Calculated properties

We ran DFT (PBEsol) on lanthanum orthoantimonate (space group C2/c) and found that its volume is 13.8 Å^3/atom.

When Ba2CaAg2S4 (space group C2/m) is calculated with MACE-MPA-0 (machine-learned potential), the volume is 25.3 Å^3/atom.

We ran HSE06 hybrid DFT on Cs3RbCd2Sn2Te8 (space group P222) and found that its volume is 40.2 Å^3/atom.

When BaZrWN4 (space group P21/m) is calculated with HSE06 hybrid DFT, the volume is 17.0 Å^3/atom.

We ran SevenNet-l3i5 (machine-learned potential) on SnGe3Se3Te (space group R3m) and found that its volume is 26.2 Å^3/atom.

We ran rev-vdW-DF2 on Sc2Te5S (space group Cm) and found that its volume is 26.9 Å^3/atom.

When RhZn2Al6 (space group P-62m) is calculated with MACE-MPA-0 (machine-learned potential), the volume is 15.5 Å^3/atom.

When Sr2Ag2ZrS5 (space group C2/m) is calculated with SevenNet-0+D3(BJ) (machine-learned potential), the volume is 21.8 Å^3/atom.

We ran PET-OMAD-S (machine-learned potential) on Lu3Sc3Ru4Al2 (space group I4/mmm) and found that its volume is 17.9 Å^3/atom.

When In6Al2N4As3P (space group Cm) is calculated with r2SCAN meta-GGA, the volume is 21.8 Å^3/atom.

When RuIr5 (space group P4/mmm) is calculated with PET-OMat-S (machine-learned potential), the volume is 14.4 Å^3/atom.

When PtNi2 (space group I41/amd) is calculated with PET-OMat-S (machine-learned potential), the volume is 12.5 Å^3/atom.

When SnReS3Se (space group C2/m) is calculated with r²SCAN+D3(BJ), the volume is 20.9 Å^3/atom.

We ran DFT-LDA on Ba3ScTi2O9 (space group P-3m1) (remark: doubtful) and found that its volume is 12.8 Å^3/atom.

When RbNbAsO5Cl (space group P4/nmm) is calculated with DFT (PBEsol), the volume is 19.2 Å^3/atom.

When Ca2BN2Cl (space group Pnma) is calculated with DFT (PBEsol), the volume is 16.6 Å^3/atom. When it is measured, the volume is 16.94 Å³/atom (diffraction).

We ran r2SCAN meta-GGA on potassium hexafluoroiridate(V) (space group R-3m) and found that its volume is 15.0 Å^3/atom.

We ran PET-OMat-S (machine-learned potential) on Ca4Cu6AlInSn8 (space group I-42m) and found that its volume is 22.6 Å^3/atom.

We ran r2SCAN meta-GGA on LaY4Se5 (space group R-3m) and found that its volume is 24.8 Å^3/atom.

We ran r2SCAN meta-GGA on MgHg4SeTe4 (space group Imm2) and found that its volume is 33.7 Å^3/atom.

When MgPb4S4Se (space group C2/m) is calculated with DFT (PBEsol), the volume is 24.7 Å^3/atom.

We ran PET-OMat-S (machine-learned potential) on Y2Al (space group Pnma) and found that its volume is 26.6 Å^3/atom.

We ran PET-OMAD-S+D3(BJ) (machine-learned potential) on 2H-WS2 (space group P63/mmc) and found that its volume is 16.5 Å^3/atom. Experiment gives it a volume of 17.68 Å³/atom (diffraction).

We ran HISS on Ba2SrGaO (space group P4/mmm) and found that its volume is 30.4 Å^3/atom.